DFT results

PtGe2 in Cmce by MACE-MPA-0 (machine-learned potential) => average volume per atom 17.9 Å3/atom [experimental value: PtGe2 (Pnnm): volume 17.39 Å³/atom (diffraction)]
delta-Ni2Al3 by GGA-PBE => average volume per atom 13.9 Å3/atom
Fe2Mn in I4/mmm by PET-OMat-S (machine-learned potential) => average volume per atom 11.1 Å3/atom
spinel ZnIn2O4 in Fd-3m, +1% uniaxial strain along [111] by CHGNet 0.3.0 (machine-learned potential) => average volume per atom 13.2 Å3/atom